Calculated properties

zirconium boride (ZrB₂) [P6/mmm], fixed TaB₂ cell
functional: PBEsol
bulk modulus: 377 GPa
measured: unstrained ZrB2 (P6/mmm): bulk modulus 218 GPa

mercury cadmium selenide (HgCdSe₂) [P3m1]
functional: PBEsol
bulk modulus: 51 GPa

rock-salt ZnO
functional: PBEsol
bulk modulus: 188 GPa
measured: bulk modulus 202.5 GPa (powder, 300 K, high-pressure X-ray diffraction)

AlNiCu [P3m1]
functional: SevenNet-0 (machine-learned potential)
bulk modulus: 146 GPa

Mg4Hf2SnSiN8 [P1]
functional: SevenNet-0+D3(BJ) (machine-learned potential)
bulk modulus: 143 GPa

trigonal Se
functional: rev-vdW-DF2
bulk modulus: 24 GPa
measured: bulk modulus 8.3 GPa (298 K)

WSSe [P3m1], on the lattice of GeSSe
functional: rev-vdW-DF2
bulk modulus: 25 GPa

W-Mo-Co compound WMo₃Co₄ [P6̄m2]
functional: MACE-MPA-0 (machine-learned potential)
bulk modulus: 244 GPa

AlNbRu2 [P4/mmm]
functional: PBE
bulk modulus: 222 GPa

barium strontium niobium oxide (BaSr₂Nb₃O₉) [P4/mmm]
functional: SevenNet-0 (machine-learned potential)
bulk modulus: 170 GPa

cubic perovskite BaMoO3 [Pm-3m]
functional: SevenNet-0 (machine-learned potential)
bulk modulus: 137 GPa

Mg₂PCl [R3m]
functional: PBEsol
bulk modulus: 33 GPa

TiWCoAl5 [P4/mmm]
functional: EAM (force field)
bulk modulus: 120 GPa

cesium lead tin fluoride (Cs₂PbSnF₆) [P4/mmm]
functional: SevenNet-0 (machine-learned potential)
bulk modulus: 41 GPa

MoOSe [P4/nmm]
functional: PBE
bulk modulus: 38 GPa

hafnium tin sulfide (HfSnS₄) [Pc]
functional: PET-OMat-S (machine-learned potential)
bulk modulus: 79 GPa

V₅HfCN₅ [P3m1]
functional: GFN1-xTB (tight binding)
bulk modulus: 183 GPa

Zr-Zn-Al compound ZrZn₂Al [P4/mmm], fixed ZrZn₂Ga cell
functional: PBE
bulk modulus: 100 GPa

zinc-blende GaSb
functional: PBEsol
bulk modulus: 52 GPa
measured: bulk modulus 56.5 GPa

LiIrAl2 [Fm-3m], on the lattice of LiIrGa2
functional: PET-OMat-S (machine-learned potential)
bulk modulus: 119 GPa

LuNbO4 [Cmmm]
functional: SevenNet-l3i5 (machine-learned potential)
bulk modulus: 179 GPa

silver indium tin oxide (AgInSnO₄) [Pmc2₁]
functional: MACE-MPA-0 (machine-learned potential)
bulk modulus: 98 GPa

Ge₇Si [P3m1]
functional: PET-OMAD-S (machine-learned potential)
bulk modulus: 68 GPa

cadmium zinc oxide (CdZn₇O₈) [Amm2]
functional: MACE-MPA-0 (machine-learned potential)
bulk modulus: 120 GPa